Computed values

When silicon (P-3m1) is calculated with r²SCAN, the mean atomic volume is 20.1 Å3/atom. When it is measured, the volume is 23.58 Å³/atom (diffraction). When ZnIn2GeN4 (Pmn21) is calculated with r²SCAN, the D_calc is 6.57 g/cm^3, the energy relative to the most stable decomposition products is 21 meV atom⁻¹ and the cohesion energy is 3.84 eV per atom. When zinc blende cobalt mononitride is calculated with r²SCAN, the bulk modulus B0 is 198 GPa. We ran r²SCAN on the H(i) defect in Pd2ZnAl (Fm-3m) and found that its change in the cell's net magnetic moment due to a single hydrogen interstitial is 0.00 μB. When B20 ruthenium monosilicide(100) is calculated with RPBE, the Ead of C using RPBE is 2.61 eV. We ran r²SCAN on Sr3Sc2N4(001) (Pnna) and found that its ionization energy is 2.65 eV. When KS9 (C2) is calculated with HSE, the computed Eg^dir is 2.11 eV. We ran r²SCAN on Ba15V32O77(AsO3)2(SeO3)15 (Pm) and found that its D_calc is 4.34 g/cm^3 and its cohesion energy is 5.35 eV per atom. We ran HSE on Sr2BeS3 (Pnma) and found that its computed electronic band gap is 3.26 eV. When MgCo3B2(11-21) (P6/mmm) (non-spin-polarized) is calculated with r²SCAN, the γ_surf is 2.56 J/m^2. We ran r2SCAN, with a core hole on Y3Ge5Br (Pmmn) (element: Ge) and found that its site-averaged germanium 3d5/2 XPS binding energy calculated with a core hole is 28.38 eV and its site-to-site spread in Ge 3d5/2 binding energy (max − min) is 0.08 eV. When interstitial H in Y5Hf3N8 (R-3m) is calculated with r²SCAN, the binding energy of an extra hydrogen atom to the host lattice is -0.65 eV, the partial atomic volume of a single added H atom is 3.8 Å^3 and the change in the cell's net magnetic moment due to a single hydrogen interstitial is 0.00 μB. We ran r2SCAN+U on Ba7BiCu4Ir4O24 (P-4) and found that its maximum on-site magnetic moment is 1.08 μB, its volume magnetization μ0M is 0.00 T and its energy by which FM order is favored over the best competing order is -17 meV per magnetic atom. When Mg6AsPN2 (R32) is calculated with r2SCAN+rVV10, the E_form is -0.92 eV per atom. We ran r²SCAN on Ca4Al6S13 (I-43m) and found that its mean atomic volume is 28.1 Å3/atom. When RuOs (P-6m2) is calculated with r²SCAN, the G is 243 GPa and the Young's modulus E is 602 GPa. When Al4AsP3 (P-43m) is calculated with r²SCAN, the D_calc is 2.71 g/cm^3 and the cohesion energy is 4.13 eV per atom. When Ba2CaCrO6 (Fm-3m) is calculated with r2SCANh, the computed electronic band gap is 1.46 eV. When Y2IrGe2 (C2/m) is calculated with r²SCAN, the E_form is -1.02 eV per atom. When CaSnTe2(001) (I41/amd) is calculated with r2SCAN+rVV10, the γ_surf is 0.38 J/m^2. We ran r²SCAN on BiGa2AsO6 (R3) and found that its mean atomic volume is 14.3 Å3/atom. When AsTeSe2 (P1) is calculated with DD-r2SCANH with spin-orbit coupling, the computed electronic band gap is 1.40 eV. We ran r²SCAN on Mn4NiSb2 (I4/mcm) and found that its G is 36 GPa and its Young's modulus E is 93 GPa. When Cs3Y2I9 (P-3m1) is calculated with an estimate of Ce³⁺'s light (PBEsol ΔSCF and a learned potential's force constants, scaled to measurement), the estimated photon energy of 5d → 4f emission from trivalent cerium is 3.18 eV.